Experiment gives RbGeCl3 (P21/m) an optical gap of 3.9 eV (powder, UV-visible absorption edge). We ran HSE on rubidium germanium chloride (No. 11) and found that its calculated min. direct gap is 4.63 eV.

We ran r2SCAN+rVV10, averaged at 300 K on Sn₂BaI₆ (No. 166) and found that its mean hole effective mass m_h* is 1.57 m_0.

Experimentally, MgSiO3 (enstatite, Pbca) has a density of 3.19 g/cm³ (initial density before shock). We ran r²SCAN on magnesium metasilicate (No. 161) and found that its ρ is 3.99 g/cm³, its E_hull (compound itself excluded from the hull) is 217 meV per atom and its E_coh is 5.83 eV atom⁻¹.

When Th3Si2 (P4/mbm) is calculated with PBEsol, fully quasi-harmonic, the PBEsol orientation-averaged coefficient of linear thermal expansion α at 300 K in the full quasiharmonic approximation is 7.7 ppm/°C.

We ran r²SCAN on HF (Cmc21) and found that its electronic part of the relative permittivity (ε_el) is 1.77, its lowest optical phonon frequency at Γ is 75 cm^-1, its highest optical phonon frequency for q → 0 including the nonanalytic term is 3315 cm^-1 and its average frequency ω_avg of the polar lattice vibrations is 342 cm^-1.

We ran an independent-particle absorption spectrum (r2SCAN, shifted to HSE06's gap) on KSiBO₄ (No. 33) (gap: HSE06, wavelength: 589, thickness: 500) and found that its calculated absorption onset relative to the band gap is 1.25 eV, its refractive index at 589 nm is 1.58 and its Δn at 589 nm is 0.011.

When ZrCu₂SeS₂ (No. 51) is calculated with r²SCAN, the smallest principal effective mass of holes is 0.22 m_0, the highest hole effective mass in any crystal direction is 1.76 m_0, the m*_DOS,h is 0.61 m_0, the energy separation between the highest and second-highest valence bands at the VBM k-point is 0.18 eV, the minimum splitting between the top two valence bands near the VBM is 0.10 eV and the depth of the highest opposite-spin valence state below the valence band maximum is 0.00 eV.

When Na4Si5O12 (Ima2) (gap: HSE06, wavelength: 250, thickness: 500) is calculated with r2SCAN+rVV10 with independent particles and HSE06's gap, at 250 nm, the real part of the refractive index at 250 nm (provided the direct gap exceeds the photon energy) is 1.55 and the birefringence at 250 nm (if below the direct band gap) is 0.010.

We ran r2SCAN+rVV10 on Ac₂CaTe₇ (No. 65) and found that its transparency bandwidth above the lowest plasmon energy is 0.00 eV, its hyperbolic bandwidth is 1.97 eV, its C* (CIE L*C*h) is 43, its CIELAB lightness is 71, its a* is 16 and its b* is 40.

When GaTl₂LiF₆ (No. 225) is calculated with r²SCAN, the r2SCAN high-frequency relative permittivity is 3.04.

When scandium oxyhydroxide (No. 160) is calculated with r²SCAN, the V/N is 10.6 Å3/atom.

We ran GW (G0W0@r2SCAN) on AuLiAs₂I₈ (No. 5) (start: r²SCAN) and found that its calculated bandgap energy is 2.70 eV.

We ran r2SCAN+rVV10 on Ca₂C₆P (No. 164) and found that its net spin moment is 0.00 μ_B/atom.

We ran r2SCAN with independent particles and HSE06's gap, at 589 nm on clinopyroxene CaZnGe2O6 (C2/c) and found that its birefringence at 589 nm (if below the direct band gap) is 0.050 and its real part of the refractive index at 589 nm (provided the direct gap exceeds the photon energy) is 1.83.

We ran r²SCAN on Ti₂HoNaO₆ (No. 11) and found that its electronic part of the relative permittivity (ε_el) is 5.66, its lowest optical phonon frequency at Γ is -107 cm^-1 and its highest optical phonon frequency for q → 0 including the nonanalytic term is 811 cm^-1.

When Zr₃GeO₈ (No. 215) is calculated with HSE, the calculated min. direct gap is 5.74 eV.

As measured, Li2NH (cubic) has a formation enthalpy of -221 kJ/mol, or -0.573 eV/atom (298 K). We ran r²SCAN on lithium imide (No. 62) and found that its ΔH_f is -0.58 eV atom⁻¹.

We ran isotropic Eliashberg theory in PBEsol on Nb₂B (No. 63) and found that its isotropic Migdal–Eliashberg critical temperature is 0.6 K.

We ran r²SCAN on Ba3Si2O4Te3 (R3m) and found that its V/N is 25.6 Å3/atom.

We ran r²SCAN on PtGa4 (P4/mmm) and found that its ΔH_f is -0.33 eV atom⁻¹.

When ordered Rb₁.₂₅Na₁.₇₅LuF₆ (No. 4) is calculated with r2SCAN, of the electrons alone, at long wavelengths, the real part of the refractive index is 1.424 and the optical anisotropy Δn is 0.005.

We ran r2SCAN+rVV10 on ordered BiI₀.₅Cl₀.₅ (No. 12) and found that its V/N is 35.8 Å3/atom.

When InCdCl₃ (No. 62) is calculated with r2SCAN+rVV10, the V/N is 25.7 Å3/atom.

We ran HSE on Bi₂PoSe₂ (No. 166) and found that its calculated bandgap energy is 0.77 eV.

When BaCd2P2 (P-3m1) is calculated with r2SCAN+rVV10, the electron effective mass for density of states calculations is 0.36 m_0, the lightest principal electron mass is 0.13 m_0, the maximum directional electron effective mass is 3.47 m_0, the splitting between the lowest and next conduction bands at the conduction band minimum is 1.08 eV, the m*_DOS,h is 0.81 m_0 and the smallest principal effective mass of holes is 0.34 m_0.

When TcReTi (No. 156) is calculated with r²SCAN, the mean absorption cross section per unit volume of a small sphere in water at wavelengths from 700 to 1350 nm is 2.6 μm² per μm³ and the mean absorption cross section per unit volume of a small sphere in water at wavelengths from 400 to 700 nm is 8.4 μm² per μm³.

We ran r²SCAN on SnTiO₄ (No. 13) and found that its net spin moment is 0.00 μ_B/atom.

We ran r2SCAN+rVV10 with independent particles and HSE06's gap, at 589 nm on potassium tin tribromide (No. 63) and found that its birefringence at 589 nm (if below the direct band gap) is 0.168 and its real part of the refractive index at 589 nm (provided the direct gap exceeds the photon energy) is 2.26.

We ran HSE06, of the electrons alone, at long wavelengths on La₂SiO₄Se (No. 57) and found that its optical anisotropy Δn is 0.013 and its real part of the refractive index is 2.149.

We ran r²SCAN on w-boron arsenide and found that its ΔH_f is -0.09 eV atom⁻¹.

When CsSbS2 (Cm) is calculated with r2SCAN+rVV10, the net spin moment is 0.00 μ_B/atom.

When RbCl₂F (No. 123) is calculated with r2SCAN+rVV10, the calculated bandgap energy is 2.69 eV.